We ran DFT (PBE) on a sheet of WS2 (+1.5% uniaxial strain in its plane, at right angles to a shortest lattice vector, other dimensions held) and found that its workfunction is 5.61 eV. When WVS2Se2 [P3m1, no. 156] ((0001) in-plane biaxial strain of -1%) is calculated with PBE+D3(BJ), the atomic volume is 18.0 Å³/atom. When BaBr2 [Fm-3m] (on the lattice of BaCl2) is calculated with DFT (PBEsol), the B<sub>0</sub> is 53 GPa. In the lab, unstrained BaBr2 (Pnma) shows a bulk modulus of 38.6 GPa. When MnNbAs2 [P-3m1] (+2% biaxial strain in the (0001) plane) is calculated with DFT (PBEsol), the DOS within ~0.2 eV of E<sub>F</sub> is 0.701 states/eV per atom, the avg. Fermi velocity v<sub>F</sub> is 3.055 10⁵ m/s, the spin polarization ratio near the Fermi energy is -24.33 %, the largest on-site spin moment is 2.299 Bohr magnetons, the E(ε) − E(0) is 4.455 meV atom⁻¹ and the half-trace of the in-plane stress tensor (compression negative) is 1.878 GPa. When MgMn3Cr4O12 [Im-3] is calculated with DFT (r2SCAN), the net magnetic moment μ is 1.15 μB per atom. We ran DFT (PBEsol) on AuBi3 [P4/mmm] (at 2 GPa) and found that its cell length a is 3.115 Å, its cell length c is 12.02 Å, its calculated density is 11.73 g/cm3, its mean NN distance is 2.838 Å, its minimum first-shell coordination distance d<sub>min</sub> of Bi is 2.745 Å and its d<sub>max</sub> from Bi to its first coordination shell is 3.263 Å. When RuCoNi<sub>2</sub>Al<sub>5</sub> [Pmm2, no. 25] is calculated with SevenNet-0 (machine-learned potential), the atomic volume is 14.8 Å³/atom. When Mg<sub>2</sub>ZnO<sub>3</sub> [P-3m1, no. 164] (-1.2% biaxial strain in the (0001) plane) is calculated with DFT-LDA, the lowest Γ-point phonon frequency excluding acoustic modes (imaginary reported as negative) is 148.4 cm^-1, the ⟨ε<sub>∞</sub>⟩ is 3.594, the static refractive index n(0) averaged over directions is 1.896 and the n<sub>e</sub> − n<sub>o</sub> is -0.011. We ran DFT (PBEsol) on ordered TiSi<sub>0.75</sub>Ge<sub>0.25</sub> [Fmmm, no. 69] (+2.4% uniaxial strain along [001]) and found that its atomic volume is 14.6 Å³/atom. We ran HSE06@PBE on MgSnC2N4 [C2/m] and found that its computed minimum direct band gap is 1.708 eV. When HfV<sub>3</sub>O<sub>8</sub> [Pm, no. 6] is calculated with SevenNet-l3i5 (machine-learned potential), the B<sub>0</sub> is 48 GPa. We ran SevenNet-l3i5+D3(BJ) (machine-learned potential) on HgCd3S2Se2 [P3m1] (+1% biaxial strain in the (0001) plane) and found that its lowest Γ-point phonon frequency excluding acoustic modes (imaginary reported as negative) is 23.01 cm^-1. When Er<sub>2</sub>CH<sub>2</sub> [I-4m2, no. 119] is calculated with DFT (PBEsol), the calculated density is 5.694 g/cm3, the mean NN distance is 2.178 Å, the cell length a is 4.014 Å, the cell length c is 12.61 Å and the average distance from the Er site to its 5 nearest neighbors is 2.229 Å. We ran PBE+D3(BJ) on Cd<sub>2</sub>HgBr<sub>3</sub>I<sub>3</sub> [I-4m2, no. 119] and found that its cell length a is 4.863 Å, its cell length c is 25.41 Å, its calculated density is 5.780 g/cm3, its mean NN distance is 2.902 Å, its minimum first-shell coordination distance d<sub>min</sub> of Br is 2.849 Å and its d<sub>max</sub> from Br to its first coordination shell is 3.439 Å. When YAuS<sub>2</sub>O<sub>8</sub> [Amm2, no. 38] is calculated with DFT-LDA, the electron effective mass is 0.53 m_e. When Sn2SSe [R-3m] is calculated with PET-MAD-S 1.6 (machine-learned potential), the C<sub>44</sub> is 40.28 GPa, the Hill-averaged Poisson ratio is 0.281, the polycrystalline longitudinal sound velocity is 3.982 km s⁻¹, the S-wave velocity of the polycrystalline material is 2.197 km s⁻¹ and the Debye temperature derived from elastic moduli is 246.0 K. We ran GLLB-SC on epsilon-FeSi (+1.6% biaxial strain in the (001) plane) and found that its computed energy band gap is 0.31 eV. Experiment gives unstrained FeSi (P213) a band gap of 0.04 eV (approximate, correlated semiconductor, low-temperature gap). We ran DFT (PBEsol) on CdInTeSe [P4/mmm, no. 123] and found that its DOS within ~0.2 eV of E<sub>F</sub> is 0.219 states/eV per atom and its avg. Fermi velocity v<sub>F</sub> is 11.66 10⁵ m/s. We ran MACE-MPA-0 (machine-learned potential) on TaZn<sub>2</sub> [Fd-3m, no. 227] and found that its lowest Γ-point phonon frequency excluding acoustic modes (imaginary reported as negative) is 102.4 cm^-1. We ran HSE06@PBE on wurtzite BeTe (-1.2% biaxial strain in the (0001) plane) and found that its computed energy band gap is 2.84 eV. As measured, unstrained BeTe (F-43m) has a band gap of 2.8 eV. When α-Sn [Fd-3m, no. 227] is calculated with DFT (PBEsol), the atomic volume is 35.0 Å³/atom. In the lab, it shows a volume of 34.19 Å³/atom (diffraction). We ran PBE+D3(BJ) on TaWS4 [Cm] (+3.6% uniaxial strain along [100]) and found that its atomic volume is 18.5 Å³/atom. When CrCoI4 [Cmmm] (at 2 GPa) is calculated with DFT (PBEsol), the DOS within ~0.2 eV of E<sub>F</sub> is 0.741 states/eV per atom, the spin polarization ratio near the Fermi energy is 87.01 % and the largest on-site spin moment is 3.063 Bohr magnetons. When CoNiCu [Cm, no. 8] (-3% uniaxial strain along [010]) is calculated with EAM (force field), the E(ε) − E(0) is 7.279 meV atom⁻¹ and the uniaxial stress (tension positive) is -7.264 GPa.